Simulation summary

Ac₂Ni₂Br [P-6m2, no. 187] was studied in DFT-PBEsol, where its bulk resistivity at room temperature equals 71.6 μΩ·cm.

Within DFT-PBEsol, LaPd2Si2 [I4/mmm] is found to have a bulk resistivity at room temperature of 18.7 μΩ·cm.

Within DFT-PBEsol, Ac₄Sb₃Br [Pm-3m, no. 221] is found to have a bulk resistivity at room temperature of 40.3 μΩ·cm.

Pt₂Be [I4/mmm, no. 139] was studied in DFT-r2SCAN, where its bulk resistivity at room temperature equals 4.8 μΩ·cm.

Within DFT-PBEsol, YZn₂Al [Fm-3m, no. 225] is found to have a bulk resistivity at room temperature of 23.2 μΩ·cm.

NaYbIn4 [P-6m2] was studied in DFT-PBEsol, where its bulk resistivity at room temperature equals 26.9 μΩ·cm.

Within DFT-PBEsol, Ba₃Rh₄Pb₄ [I-43m, no. 217] is found to have a bulk resistivity at room temperature of 112.6 μΩ·cm.

LiPd₂Cu [R-3m, no. 166] was studied in DFT-r2SCAN, where its bulk resistivity at room temperature equals 4.3 μΩ·cm.

NaCl-type ZrAs was studied in DFT-PBEsol, where its bulk resistivity at room temperature equals 34.6 μΩ·cm. Experimentally, ZrAs (P63/mmc) has a resistivity of 393 μΩ cm (powder, 300 K, four-lead).

LaRuSi₃ [I4mm, no. 107] was studied in DFT-r2SCAN, where its bulk resistivity at room temperature equals 27.1 μΩ·cm.

Within DFT-r2SCAN, LaRu₂GeSi [I4mm, no. 107] is found to have a bulk resistivity at room temperature of 18.1 μΩ·cm.

Within DFT-r2SCAN, BaMg₂Si₂ [I4/mmm, no. 139] is found to have a bulk resistivity at room temperature of 65.2 μΩ·cm.

LiLaSn₂ [Cmcm, no. 63] was studied in DFT-PBEsol, where its bulk resistivity at room temperature equals 45.1 μΩ·cm.

Within DFT-r2SCAN, Li₄PdH₄ [I4/mmm, no. 139] is found to have a bulk resistivity at room temperature of 20.2 μΩ·cm.

ZrGeSi [Cmcm, no. 63] was studied in DFT-r2SCAN, where its bulk resistivity at room temperature equals 20.5 μΩ·cm.

Within DFT-PBEsol, D022 TaPt₃ [I4/mmm, no. 139] is found to have a bulk resistivity at room temperature of 12.3 μΩ·cm.

LaNiIrAl5 [Imm2] was studied in DFT-r2SCAN, where its bulk resistivity at room temperature equals 17.1 μΩ·cm.

Within DFT-PBEsol, LiAg₃ [I4/mmm, no. 139] is found to have a bulk resistivity at room temperature of 3.4 μΩ·cm.

Lu₂Os [I4/mmm, no. 139] was studied in DFT-PBEsol, where its bulk resistivity at room temperature equals 9.8 μΩ·cm.

KCa₂Cu₂ [P-6m2, no. 187] was studied in DFT-r2SCAN, where its bulk resistivity at room temperature equals 7.3 μΩ·cm.

ScSbTe [P4/nmm, no. 129] was studied in DFT-PBEsol, where its bulk resistivity at room temperature equals 22.8 μΩ·cm.

Within DFT-r2SCAN, BaPd₃Tl₂ [P6mm, no. 183] is found to have a bulk resistivity at room temperature of 12.9 μΩ·cm.

YMgNiAl3 [Cmcm] was studied in DFT-r2SCAN, where its bulk resistivity at room temperature equals 13.3 μΩ·cm.

Within DFT-PBEsol, SrCu₂Ga [R-3m, no. 166] is found to have a bulk resistivity at room temperature of 13.7 μΩ·cm.

B2 LaTl was studied in DFT-r2SCAN, where its bulk resistivity at room temperature equals 55.5 μΩ·cm.

MgRh₂Al [P4/mmm, no. 123] was studied in DFT-r2SCAN, where its bulk resistivity at room temperature equals 3.0 μΩ·cm.

Within DFT-PBEsol, ScCoAl₄Si [P4/mmm, no. 123] is found to have a bulk resistivity at room temperature of 12.8 μΩ·cm.

Within DFT-r2SCAN, PdAu [I4₁/amd, no. 141] is found to have a bulk resistivity at room temperature of 3.6 μΩ·cm. In experiments on PdAu (alloy, Fm-3m), the resistivity is 23.53 μΩ cm (293 K, recommended value from a critical evaluation of measurements).

Within DFT-r2SCAN, yuanjiangite (AuSn) is found to have a bulk resistivity at room temperature of 11.9 μΩ·cm. In experiments on it, the resistivity is 11.1 μΩ cm (298 K).

Mg₇Bi [P-6m2, no. 187] was studied in DFT-r2SCAN, where its bulk resistivity at room temperature equals 20.9 μΩ·cm.

Within DFT-r2SCAN, Li₂SrAl₄ [R-3m, no. 166] is found to have a bulk resistivity at room temperature of 34.0 μΩ·cm.

Cu₃Se₂S [Amm2, no. 38] was studied in DFT-PBEsol, where its bulk resistivity at room temperature equals 28.4 μΩ·cm.